Calculated properties

* Pb$_{5}$SiSn$_{2}$ [P3m1, No. 156]: GGA-PBEsol V/N 36 A^3/atom
* PtSTe [P-6m2, No. 187]: LDA V/N 20 A^3/atom
* alpha-NaOH [Cmcm]: PBE+D3 V/N 10 A^3/atom [observed: NaOH (P21/m): volume = 10.98 Å³/atom (diffraction)]
* akimotoite (MgSiO3) [R-3]: MS2 V/N 9 A^3/atom [observed: volume = 8.75 Å³/atom (diffraction)]
* ordered Pd$_{2}$Ge$_{0.5}$Si$_{0.5}$ [P-6m2, No. 187]: PET-OMat-S (machine-learned potential) V/N 15 A^3/atom
* AgIr$_{4}$Zr [F-43m, No. 216]: SevenNet-l3i5 (machine-learned potential) V/N 17 A^3/atom
* hexagonal diamond Si: LDA V/N 20 A^3/atom [observed: Si (Fd-3m): volume = 20.02 Å³/atom (300 K, diffraction)]
* Ge$_{4}$PdPt$_{3}$ [Pm, No. 6], +2% uniaxial strain parallel to [010]: r²SCAN V/N 16 A^3/atom
* AlGaN$_{6}$Sc$_{4}$ [P4/nmm, No. 129], (100) biaxial strain, ε = +0.75%: GGA-PBEsol V/N 11 A^3/atom
* AlGaNP [Pmm2, No. 25], (001) biaxial strain, ε = -2%: GGA-PBE V/N 15 A^3/atom
* BaCaTi2O6 [P4mm], -1.5% biaxial strain in the (001) plane: MACE-MPA-0 (machine-learned potential) V/N 13 A^3/atom
* Ge$_{2}$PbSi [P-4m2, No. 115], +1.2% uniaxial strain parallel to [100]: PET-OMat-S (machine-learned potential) V/N 27 A^3/atom
* S$_{3}$W [P6/mmm, No. 191], pressure: 1 GPa: GGA-PBEsol V/N 27 A^3/atom
* Al$_{4}$BaHf [F-43m, No. 216], (111) biaxial strain, ε = +2%: MACE-MPA-0 (machine-learned potential) V/N 21 A^3/atom
* Al$_{5}$V$_{2}$ [P4/mbm, No. 127]: PET-MAD-S 1.6 (machine-learned potential) V/N 15 A^3/atom
* ordered PbS$_{0.5}$Te$_{0.5}$ [R-3m, No. 166]: PET-OMAD-S (machine-learned potential) V/N 29 A^3/atom
* HfN$_{3}$VZr [P-3m1, No. 164], P-3m1 ordered phase, 0% dissimilar pairs: PET-MAD-S 1.6 (machine-learned potential) V/N 11 A^3/atom
* Al$_{4}$CuRh [P4/mmm, No. 123], pressure: 9 GPa: MACE-MPA-0 (machine-learned potential) V/N 16 A^3/atom
* Pb2RuNbO6 [I4/m]: MACE-MPA-0 (machine-learned potential) V/N 13 A^3/atom
* HfTiO4 [I-4m2], +1.5% biaxial strain in the (110) plane: RPBE V/N 13 A^3/atom
* Ir$_{2}$Mn$_{5}$Mo [Amm2, No. 38], (010) biaxial strain, ε = -0.8%: MACE-MPA-0 (machine-learned potential) V/N 13 A^3/atom
* rocksalt AgCl [Fm-3m, No. 225], pressure: 2 GPa: r²SCAN V/N 21 A^3/atom [observed: AgCl (Fm-3m) at ambient pressure: volume = 21.33 Å³/atom (diffraction)]
* Ge$_{2}$NiPt [Pmc2$_{1}$, No. 26], -1% uniaxial strain parallel to [100]: GGA-PBE V/N 15 A^3/atom
* As$_{2}$Be$_{2}$Mg [P-3m1, No. 164]: GGA-PBEsol V/N 16 A^3/atom